With HSE06 hybrid DFT, we obtain for NaInS2 in I-42d, #122 a theoretical minimum direct band gap of 3.124 eV and a hole conductivity effective mass (directional harmonic mean) of 0.736 m_0.
Calculations on MgHfN2 in P3m1, #156 (-1% biaxial strain in the (11-20) plane) with GLLB-SC yield a theoretical minimum direct band gap of 5.145 eV.
Calculations on Na4K2I5Cl in C2/m, #12 (+1.2% shear strain between [010] and [001]) with DSH (remark: doubtful: the differences between the cells may be largely numerical noise or rounding) yield a theoretical minimum direct band gap of 5.886 eV.
Calculations on rubidium tribromoplumbate in R-3c, #167 with DFT-LDA yield a theoretical minimum direct band gap of 2.043 eV.
With r2SCAN meta-GGA, we obtain for Cs2AuCuTe2 in C2/m, #12 a theoretical minimum direct band gap of 1.747 eV.
Experiment gives MoO3 (orthorhombic alpha-MoO3, Pnma) a smallest direct gap of 3.2 eV (nanostructure, diffuse reflectance spectroscopy). With HSE06 hybrid DFT, we obtain for molybdic anhydride in Cmcm, #63 (-0.8% biaxial strain in the (100) plane) a theoretical minimum direct band gap of 1.925 eV.
With HSE06 hybrid DFT, we obtain for a nanosheet of PbFBr (on the lattice of PbFI) a theoretical minimum direct band gap of 4.447 eV.
Experimentally, unstrained Al4SiC4 (hexagonal wurtzite-type Al4SiC4, P63mc) has a smallest direct gap of 3.2 eV (phase modulated spectroscopic ellipsometry). With HSE06 hybrid DFT, we obtain for Al4SiC4 in P63mc, #186 (-2% uniaxial strain along [0001]) a theoretical minimum direct band gap of 2.667 eV, a strain energy Es of 5.745 meV/atom and a stress along the uniaxial loading direction (positive for tension) of -8.346 GPa.
Calculations on Ga4Al4Se7S in P3m1, #156 (at 4.5 GPa) with DFT-LDA yield a theoretical minimum direct band gap of 1.174 eV.
With DD-r2SCANH, we obtain for C8H6I2N2 in Pca21, #29 a theoretical minimum direct band gap of 4.485 eV.
Calculations on C8H8OSe2 in P-1 (at 1 GPa) with HSE06+D3 yield a theoretical minimum direct band gap of 2.639 eV.
With DFT (PBEsol), we obtain for BaAg2GeS3Se in P21, #4 a theoretical minimum direct band gap of 0.400 eV.
Calculations on SbPOCl8 in Pnma (at 1.5 GPa) with N12-SX yield a theoretical minimum direct band gap of 3.343 eV.
With MS2, we obtain for HBr in P63/mmc a theoretical minimum direct band gap of 1.334 eV.
Calculations on C4H5BrN2O in P-1 (at 4 GPa) with HSE06+D3(BJ) yield a theoretical minimum direct band gap of 4.517 eV.
Calculations on PNO2F6 in C2/m (at 1 GPa) with r2SCAN meta-GGA yield a theoretical minimum direct band gap of 4.035 eV.
Calculations on BaCaAl4Se4Te4 in C222, #21 with GW (G₀W₀@HSE06) yield a theoretical minimum direct band gap of 3.934 eV and a median photon energy of the optical transitions of 6.681 eV.
With HSE06 hybrid DFT, we obtain for InGa2Al3As6 in P3m1 (on the lattice of InGa2Al3P6) a theoretical minimum direct band gap of 1.595 eV.
Calculations on Cd2GaBiO6 in R3, #146 with HSE06 hybrid DFT yield a theoretical minimum direct band gap of 1.476 eV.
With HSE06 hybrid DFT, we obtain for Rb2KAg3Sb2 in R-3m, #166 (+1% biaxial strain in the (10-10) plane) a theoretical minimum direct band gap of 1.922 eV.
With HSE06 hybrid DFT, we obtain for Zn4S3Te in Pm, #6 a theoretical minimum direct band gap of 1.910 eV.
In experiments on Sr2SnO4 (Cmce), the optical gap is 4.6 eV (roughly, at an unstated temperature, by optical absorption). Calculations on K2NiF4-type distrontium stannate in I4/mmm, #139 with r2SCAN meta-GGA yield a theoretical minimum direct band gap of 3.910 eV.
With HSEsol, we obtain for RbKNaAs in P63mc, #186 a theoretical minimum direct band gap of 0.643 eV and a median photon energy of the optical transitions of 3.218 eV.
With HSE06 hybrid DFT, we obtain for InGa2BP4 in R3m, #160 a theoretical minimum direct band gap of 0.942 eV.
With HSE06 hybrid DFT, we obtain for In7GaP2As6 in Pmm2, #25 a theoretical minimum direct band gap of 0.639 eV.
With HSE06 hybrid DFT, we obtain for Ga2Al3NP4 in R3m, #160 a theoretical minimum direct band gap of 1.125 eV.
Experiment gives GeS (Pnma) a smallest direct gap of 1.7 eV (single crystal, 20 K, photoreflectance). Calculations on germanium(II) sulfide in Imma, #74 with HSE06+D3(BJ) yield a theoretical minimum direct band gap of 1.025 eV.
When unstrained InS (Pnnm) is measured, the smallest direct gap is 2.44 eV (single crystal, 300 K, optical measurements). Calculations on InS in Pnnm (+3% uniaxial strain along [100], other dimensions held) with HSE06 hybrid DFT yield a theoretical minimum direct band gap of 2.675 eV, a strain energy Es of 0.562 meV/atom and a stress along the uniaxial loading direction (positive for tension) of 0.292 GPa.
Calculations on perfluoromethane phase II (at 4 GPa) with HSE06+D3 yield a theoretical minimum direct band gap of 12.65 eV.
With HSE06 hybrid DFT, we obtain for SrWO4 in P2/c (-1.5% uniaxial strain along [001]) a theoretical minimum direct band gap of 4.937 eV.
Calculations on Al6NP4As in P3m1, #156 (at 4 GPa) with MS1 yield a theoretical minimum direct band gap of 0.697 eV.
Calculations on La2WO6 in Pmn21, #31 (-0.75% biaxial strain in the (001) plane) with optB88-vdW yield a theoretical minimum direct band gap of 2.944 eV.